| Formula | Symmetry | Case | Functional | Remark | Electron affinity [eV] | lab value |
|---|---|---|---|---|---|---|
| rock-salt PbTe | - | (0 0 1) facet, 16.1 Å thick | PBEsol | - | 3.82 | PbTe (Fm-3m): electron affinity = 4.6 eV (photoemission) |
| HfSiO4 | #216 | (1 1 0) facet, 11.7 Å thick | PBE0@PBE | - | 3.80 | - |
| 2H-SnS2 | P-3m1 | sheet, 2 layers | PBE+D3 | - | 5.61 | SnS2 (P-3m1): electron affinity = 4.2 eV |
| InGaSSe | #160 | freestanding sheet, number of layers: 4 | PBE+D3(BJ) | doubtful | 4.78 | - |
| CdHgSSe | #160 | (11-20) facet, 4.3 Å thick | PBE | - | 4.13 | - |
| YScN2 | - | film, in (110) orientation,, ~10 Å thick ({100} of the parent cubic lattice), outermost Y replaced by Al | revTPSS | - | 4.17 | - |
| ordered AlSe0.5S0.5 | #160 | freestanding sheet, number of layers: 3 | r2SCAN+rVV10 | - | 4.12 | - |
| In3NAs2 | #44 | (1 0 0) facet, 4.0 Å thick | PBE | - | 3.65 | - |
| ScAsSeTe2 | - | freestanding sheet | rSCAN | doubtful | 5.35 | - |
| fluorite-type BaCl2 | - | (1 1 1) facet, 4.2 Å thick | HSE06@PBE | - | 1.67 | - |
| ordered Sc0.6Al0.4N | #71 | (0 1 0) facet, 4.4 Å thick | WC | - | 2.56 | - |
| Ge6TeS5 | - | freestanding sheet | LDA | - | 3.54 | - |
| CaI2 | #58 | (0 0 1) facet, 13.7 Å thick | r²SCAN | - | 2.23 | - |
| cubic ScN | - | (1 1 0) facet, 6.3 Å thick | RPBE | - | 1.97 | - |
| orthorhombic tridymite (SiO2) | #20 | (1 1 0) facet, 4.4 Å thick | HSE06@PBE | - | 2.43 | SiO2 (amorphous): electron affinity = 0.9 eV (298 K) |
| ordered InCl0.5Br0.5 | #38 | freestanding sheet, number of layers: 3 | HSE06@PBE | doubtful | 3.01 | - |
| α-quartz GeO2 | P3121 | (0001) surface, 11.5 Å film | HSE06@PBE | - | 4.60 | - |
| HfO2 | #137 | (1 0 0) facet, 7.1 Å thick | HSE06@PBE | - | 1.52 | HfO2 (phase not stated): electron affinity = 2.5 eV |
| GaAlP2 | R3m | (11-20) surface, 5.8 Å film | PBEsol | - | 5.18 | - |
| hexagonal-diamond Ge | P63/mmc | (11-20) surface, 8.0 Å film, hydrogen-capped | HSE06 | - | 3.00 | - |
| ordered W0.5Mo0.5O3 | #6 | freestanding sheet, 1 ML | vdW-DF-C09 | doubtful | 7.15 | - |
| YScInN3 | - | (010) film, about 7 Å thick (on the ordered crystal's own axes) | vdW-DF-C09 | - | 2.70 | - |
| ilmenite-type NiTiO3 | - | (0001) facet, 9.0 Å thick | PBEsol | - | 6.49 | - |
| SrZn2AsSb | #156 | (11-20) facet, 8.7 Å thick | PBE | - | 3.06 | - |
| Sc2SeTe2 | #187 | (11-20) facet, 4.4 Å thick | PBEsol | - | 4.64 | - |
| SnSSe | #12 | freestanding sheet, number of layers: 2 | LDA | - | 5.42 | - |
| AlN | F-43m | (110) surface, 6.2 Å film | HSE06@PBE | - | 2.86 | AlN (phase not stated): electron affinity = 1.9 eV (clean surface, approximate) |
| YAlO3 | #167 | (11-20) facet, 5.3 Å thick | PBE | - | 2.32 | - |
| Pb3S2Se | #71 | (0 0 1) facet, 12.7 Å thick | HSE06 | - | 3.32 | - |
| Mg2CdHg2S2Te3 | #8 | (0 1 0) facet, 4.4 Å thick | LDA | - | 3.86 | - |
| B3 ZnO | - | (1 1 0) facet, 9.7 Å thick | HSE06@PBE | - | 4.62 | ZnO (P63mc): electron affinity = 4.2 eV |
| GaAl2As3 | - | (100) film, about 10 Å thick ({110} on the underlying cubic axes), with Sb for the outermost As | HSE06@PBE | - | 4.06 | - |